Na3Sc(BO3)2 (P21/c): calculated and measured properties

Volume
- calculated, r²SCAN: 11 Å³/atom
- calculated, the RPA on the volume (on PBEsol's orbitals): 11.1 Å³/atom
- lab: 11.13 Å³/atom (153 K, diffraction)